Computed values

Compound & Space group & System & measured & Functional & Remark & Work function [eV] \\
\hline
rhombohedral CoRh(11$\bar{2}$0) surface & R$\bar{3}$m & thickness t = 6.6 Å & - & AM05 & - & 4.11 \\
rhombohedral GST124(10$\bar{1}$1) surface & R$\bar{3}$m & thickness t = 7.3 Å & - & PW91 & - & 4.55 \\
tetragonal Co$_{2}$Ge$_{2}$Y(100) surface & I4/mmm & thickness t = 7.8 Å & - & DFT-PBEsol & - & 4.32 \\
trigonal MoW$_{2}$(10$\bar{1}$0) surface & P$\bar{3}$m1 & thickness t = 15.4 Å & - & DFT-PBE & - & 4.30 \\
niobium dioxide & - & two-dimensional (2D) nanosheet, with +1% equibiaxial strain applied in the sheet plane & - & DFT-PBEsol & - & 7.52 \\
orthorhombic Co$_{2}$MnP$_{2}$W(100) surface & Pmn2$_{1}$ & thickness t = 3.5 Å & - & DFT-PBEsol & - & 4.83 \\
hafnium monosilicide & - & slab cut parallel to the (10$\bar{1}$0) plane, ~13 Å thick, outermost Si replaced by Pt & - & RPBE & - & 4.02 \\
3R-tantalum disulfide & - & two-dimensional (2D) nanosheet, 2 layers thick & TaS2 (P63/mmc): work function 5.6 eV & DFT (LDA) & - & 6.21 \\
CoNiGeSi & P21 & (100) surface, 4.6 Å film & - & DFT-PBE & - & 4.59 \\
CuClBr & Cm & sheet, 3 layers & - & DFT (LDA) & doubtful & 6.49 \\
hexagonal nickel antimonide(11$\bar{2}$0) surface & - & thickness t = 7.8 Å & - & r2SCAN+rVV10 & - & 4.85 \\
L12 GaNi$_{3}$(111) surface & - & thickness t = 4.1 Å & - & DFT-PBE & - & 4.82 \\